Computed values

Task: estimate the PET-OMat-S (machine-learned potential) result for In7GaNSb7 (space group Cm).
Answer: bulk modulus 38 GPa

Task: estimate the MACE-MPA-0 (machine-learned potential) result for Cd2InAl3O8 (space group No. 8).
Answer: bulk modulus 158 GPa

Task: estimate the PET-MAD-S 1.6 (machine-learned potential) result for Mo2WS9 (space group No. 164).
Answer: bulk modulus 105 GPa

Q: What does SevenNet-l3i5 (machine-learned potential) give for CoFe2Pt (space group P4/mmm) (remark: not the ground state)?
A: The bulk modulus is 234 GPa.

Q: What does PET-OMAD-S (machine-learned potential) give for YIn2N3 (space group No. 164)?
A: The bulk modulus is 161 GPa.

Q: What does SevenNet-0 (machine-learned potential) give for Mg2HfGeO6 (space group R3)?
A: The bulk modulus is 147 GPa.

Q: What does GGA-PBE give for L21-TiNi2Al?
A: The bulk modulus is 165 GPa.

Task: estimate the PET-OMat-S+D3(BJ) (machine-learned potential) result for vanadium(II) bromide (space group No. 164) (remark: not the ground state).
Answer: bulk modulus 27 GPa
Experiment gives it a bulk modulus of 23.9 GPa.

Task: estimate the PET-MAD-S 1.6 (machine-learned potential) result for CuPt-ordered Ga2PAs (cell parameters taken from Al2PAs).
Answer: bulk modulus 67 GPa

Q: What does MACE-MPA-0 (machine-learned potential) give for AsP4TaO10 (space group No. 7)?
A: The bulk modulus is 41 GPa.

Task: estimate the GGA-PBEsol result for cubic perovskite barium stannate (initial space group: Pm-3m).
Answer: bulk modulus 150 GPa
As measured, it has a bulk modulus of 145.87 GPa (cubic, ceramic, 298 K, about 95% dense, derived from measured E and G).

Q: What does PET-OMat-S (machine-learned potential) give for AlVO3 (space group No. 221)?
A: The bulk modulus is 193 GPa.

Task: estimate the PET-OMAD-S (machine-learned potential) result for simple cubic bismuth (space group No. 221).
Answer: bulk modulus 46 GPa
As measured, Bi (I, R-3m) has a bulk modulus of 31.5 GPa.

Q: What does r²SCAN give for magnesium (space group No. 225)?
A: The bulk modulus is 40 GPa.
Experimentally, Mg (P63/mmc) has a bulk modulus of 35.6 GPa (experimental value quoted from the AIP Handbook).

Q: What does PET-MAD-S 1.6 (machine-learned potential) give for Mg6S2Se3Te (space group No. 156)?
A: The bulk modulus is 48 GPa.

Q: What does PET-OMat-S (machine-learned potential) give for Li2AgAu (space group No. 225)?
A: The bulk modulus is 48 GPa.